{"compound": "LBO (LBO)", "system": "structure relaxed at the r²SCAN level", "experiment": "optical gap 8.0 eV (single crystal, absorption edge at 155 nm)", "method": "DD-RSH-CAM", "calculated band-gap energy [eV]": 11.06}
{"compound": "orthorhombic dicalcium germanide", "method": "r²SCAN0", "calculated band-gap energy [eV]": 1.53}
{"compound": "tetragonal stannic fluoride (SnF4)", "space_group": "I4/mmm", "method": "OFR2", "calculated band-gap energy [eV]": 3.46}
{"compound": "Rb4Ge(P2Se6)2", "space_group": "Pca21", "system": "on the r2SCAN+rVV10 structure", "experiment": "Rb4Ge(P2Se6)2 (orthorhombic): band gap 2.0 eV", "method": "r²SCAN0", "calculated band-gap energy [eV]": 3.10}
{"compound": "scheelite lithium yttrium tetrafluoride", "system": "structure relaxed at the r²SCAN level", "experiment": "band gap 10.48 eV", "method": "DD-RSH-CAM with spin-orbit coupling", "calculated band-gap energy [eV]": 14.20}
{"compound": "CoNb2O6", "space_group": "Pbcn", "method": "r²SCAN0", "calculated band-gap energy [eV]": 4.97}
{"compound": "monoclinic Ba2B6O9(OH)4", "space_group": "P21", "method": "r²SCANh", "calculated band-gap energy [eV]": 6.98}
{"compound": "3C-carborundum", "space_group": "F-43m", "experiment": "band gap 2.39 eV (3C)", "method": "r²SCAN0", "calculated band-gap energy [eV]": 3.16}
{"compound": "CdI2-type cobaltous bromide", "system": "geometry from r2SCAN+U with rVV10 dispersion", "experiment": "CoBr2 (P-3m1): band gap 3.0 eV (film, 1 layer, scanning tunnelling spectroscopy)", "method": "G0W0 from HSE06 with spin-orbit coupling", "calculated band-gap energy [eV]": 4.79}
{"compound": "triclinic ruthenium tetraphosphide", "system": "structure relaxed at the r²SCAN level", "experiment": "band gap 0.64 eV (h, triclinic, powder, 400 to 550 K, thermal gap, twice the resistivity activation energy, resistivity vs temperature)", "method": "B3LYP", "calculated band-gap energy [eV]": 2.35}
{"compound": "wurtzite AlN", "space_group": "P63mc", "system": "on the r2SCAN structure", "experiment": "band gap 6.2 eV (adamantine, 300 K)", "method": "G0W0 from HSE06", "calculated band-gap energy [eV]": 6.65}
{"compound": "tetragonal zircon bismuth vanadium tetraoxide", "method": "vdW-DF3-opt2", "calculated band-gap energy [eV]": 2.59}
{"compound": "rhombohedral potassium metaborate (KBO2)", "space_group": "R-3c", "method": "DFT-HSE06", "calculated band-gap energy [eV]": 5.87}
{"compound": "delafossite silver indium oxide", "space_group": "R-3m", "system": "structure relaxed at the r²SCAN level", "experiment": "optical gap 1.9 eV (optical onset)", "method": "DFT-HSE06", "calculated band-gap energy [eV]": 1.62}
{"compound": "PdSe", "space_group": "P42/mbc", "system": "on the r2SCAN structure", "experiment": "PdSe (B34, P42/m): band gap 0.2 eV (polycrystal, thermal gap, n-type)", "method": "HISS", "calculated band-gap energy [eV]": 1.32}
{"compound": "monoclinic dithallium tritelluride (Tl2Te3)", "space_group": "Cc", "experiment": "Tl2Te3 (C2/c): band gap 0.7 eV", "method": "r²SCAN+D4", "calculated band-gap energy [eV]": 0.62}
{"compound": "orthorhombic Na2Ga2GeS6", "space_group": "Fdd2", "system": "structure relaxed at the r²SCAN level", "experiment": "band gap 3.1 eV", "method": "G0W0 from HSE06", "calculated band-gap energy [eV]": 4.73}
{"compound": "GaCl3", "space_group": "C2/m", "method": "DFT-r2SCAN", "calculated band-gap energy [eV]": 4.81}
{"compound": "goslarite (ZnSO4·7H2O)", "method": "B3LYP", "calculated band-gap energy [eV]": 6.72}
{"compound": "BiTeCl", "space_group": "P63mc", "experiment": "band gap 0.77 eV (an absorption edge that doping may raise slightly, at 5 K, by infrared transmission, on thin flakes)", "method": "HSE06, corrected for spin-orbit coupling", "calculated band-gap energy [eV]": 1.03}
{"compound": "LiZnN", "space_group": "F-43m", "experiment": "band gap 1.98 eV (photoacoustic spectroscopy)", "method": "DFT-HSE06", "calculated band-gap energy [eV]": 1.88}
{"compound": "α-FeP4", "space_group": "P21/c", "experiment": "band gap 0.32 eV (monoclinic, 300 K, thermal gap, twice the resistivity activation energy, resistivity vs temperature)", "method": "revPBE+D3", "calculated band-gap energy [eV]": 0.98}
{"compound": "BiCu3S3", "space_group": "P212121", "experiment": "band gap 1.2 eV (indirect, approximate, optical absorption)", "method": "DFT-PBEsol", "remark": "it relaxed far from the starting structure", "calculated band-gap energy [eV]": 0.44}
{"compound": "witherite (barium carbonate)", "space_group": "Pnma", "method": "DFT-r2SCAN", "calculated band-gap energy [eV]": 4.97}
{"compound": "orthorhombic CsLu7S11", "space_group": "Cmce", "system": "structure from r2SCAN with the rVV10 vdW correction", "method": "DFT-HSE06", "calculated band-gap energy [eV]": 2.78}
{"compound": "tetragonal Li2PbGeS4", "space_group": "I-42m", "system": "structure relaxed at the r²SCAN level", "experiment": "band gap 2.41 eV", "method": "HISS", "calculated band-gap energy [eV]": 3.38}
{"compound": "orthorhombic PbVO2(SeO3)F", "space_group": "Pbca", "system": "structure relaxed at the r²SCAN level", "experiment": "PbVO2(SeO3)F (orthorhombic): band gap 2.69 eV", "method": "LAK", "calculated band-gap energy [eV]": 3.10}
{"compound": "SrCd2Sb2", "space_group": "P-3m1", "system": "on the r2SCAN+rVV10 structure", "method": "r²SCAN+rVV10's gap plus its shift to 300 K, by r²SCAN's harmonic phonons, and in part a learned potential's expansion of a structure that it relaxed and DFT didn't", "calculated band-gap energy [eV]": 0.34}
{"compound": "monoclinic KSb", "space_group": "P21/c", "experiment": "band gap 0.9 eV", "method": "HSEsol", "calculated band-gap energy [eV]": 1.21}
{"compound": "strontium hexaferrite (SrM)", "experiment": "smallest direct gap 1.7 eV", "method": "HSEsol", "calculated band-gap energy [eV]": 2.54}
{"compound": "orthorhombic Ba2In2Se5", "space_group": "Pbca", "system": "structure from r2SCAN with the rVV10 vdW correction", "method": "CAM-B3LYP", "calculated band-gap energy [eV]": 4.93}
{"compound": "AsSeI", "space_group": "P21/c", "system": "on the r2SCAN+rVV10 structure", "method": "HSE06 with spin-orbit coupling", "calculated band-gap energy [eV]": 1.99}